Computed values

Calculations on InCd$_3$ in Pm-3m with SevenNet-l3i5 (machine-learned potential) (remark: without LO-TO splitting) yield a highest Γ-point phonon frequency of 78 cm-1. With r²SCAN, we obtain for AlCu$_3$Ni in I4mm an average volume per atom of 11.7 Å3/atom. Calculations on CuSrCl$_4$ in I4/mcm with r²SCANh yield a theoretical E$_g$ of 1.87 eV. With HSE, we obtain for SnHf$_2$O in Fdd2 (external pressure of 4 GPa) a DOS within ~0.2 eV of E$_F$ of 0.175 states/eV per atom. Calculations on andalusite (Al$_2$SiO$_5$) (external pressure of 8 GPa) with GW (G0W0 from HSE06) yield a theoretical minimum direct band gap of 8.404 eV and a median optical excitation energy of 17.17 eV. Measurements on Al2SiO5 (andalusite, Pnnm) at ambient pressure find a band gap of 9.2 eV (300 K, normal-incidence specular reflectance). Calculations on LiAlSe2 in I-42d with r²SCAN yield a theoretical minimum direct band gap of 3.518 eV. Experiment gives LiAlSe2 (Pna21) a band gap of 3.6 eV (powder, optical band gap). With GGA-PBEsol, we obtain for Al$_5$RuCu$_4$ in P4/mmm an elastic modulus C$_{33}$ of 216.2 GPa, an elastic modulus C$_{44}$ of 103.7 GPa, a polycrystalline Poisson's ratio ν (Hill average) of 0.299, a v$_L$ (polycrystal) of 6.125 km s⁻¹, a transverse elastic wave velocity in the polycrystal of 3.277 km s⁻¹ and a θ$_D$ from elastic constants of 463.6 K. With PET-OMAD-S (machine-learned potential), we obtain for BiCu$_3$ in P6$_3$/mmc a formation energy per atom of 0.14 eV atom⁻¹. Calculations on TiOF2 in Cmmm (on the lattice of NbOF2) with GGA-PBEsol yield a bulk modulus of 75 GPa. With MS-B86bl, we obtain for TaNiSi2 in Cmcm (remark: doubtful: it relaxed to a cell whose proportions differ from the given one's by over 8%) a DOS within ~0.2 eV of E$_F$ of 0.430 states/eV per atom. Calculations on MoVS4 in R3m with rev-vdW-DF2 yield an average volume per atom of 17.3 Å3/atom. With HSE, we obtain for a two-dimensional structure of chromium ditelluride (CrTe$_2$) a theoretical E$_g$ of 0.00 eV. With r²SCAN, we obtain for Li$_8$Pd in I4/mmm an average volume per atom of 17.4 Å3/atom. With r²SCAN, we obtain for VScO$_3$ in Pnma a net magnetic moment μ of 0.40 μB per atom. With MN12-L, we obtain for ordered Ga$_2$Se$_{0.5}$Te$_{2.5}$ in Imm2 a DOS within ~0.2 eV of E$_F$ of 0.432 states/eV per atom. With PET-OMat-S (machine-learned potential), we obtain for Sn$_2$Ni$_2$Np in I4/mmm an average volume per atom of 20.0 Å3/atom. With r²SCAN, we obtain for Ga$_4$GeSb$_2$Te in Cm a relative energy E$_{rel}$ (reference: I-42m ordering) of 30.94 meV/atom. With LDA, we obtain for ordered Hg$_{0.5}$Zn$_{0.5}$Se in P6$_3$mc a minimum optical phonon frequency ω$_{min}$ at the Γ point (imaginary modes negative) of 22.28 cm-1. Calculations on orthorhombic copper germanate in Pmma (+4.5% shear deformation between [001] and [100]) with r²SCAN+D3(BJ) (remark: doubtful) yield a net magnetic moment μ of 0.20 μB per atom. With r²SCAN, we obtain for Cs5AuO2Se in P4/mmm an average volume per atom of 37.8 Å3/atom. Calculations on Al$_6$Zn$_6$ScY$_2$ in Fmmm with PET-OMat-S (machine-learned potential) yield a minimum optical phonon frequency ω$_{min}$ at the Γ point (imaginary modes negative) of 56.97 cm-1. Calculations on AlTi$_2$SmN in P4/mmm (external pressure of 3 GPa) with GGA-PBEsol yield a net magnetic moment μ of 1.19 μB per atom. Calculations on Al$_3$PtTi$_2$ in Cmmm (+3% shear deformation between [100] and [010]) with optB88-vdW yield a DOS within ~0.2 eV of E$_F$ of 0.675 states/eV per atom. With r²SCAN, we obtain for IrLi$_2$AgH$_6$ in P-3m1 an average volume per atom of 10.6 Å3/atom.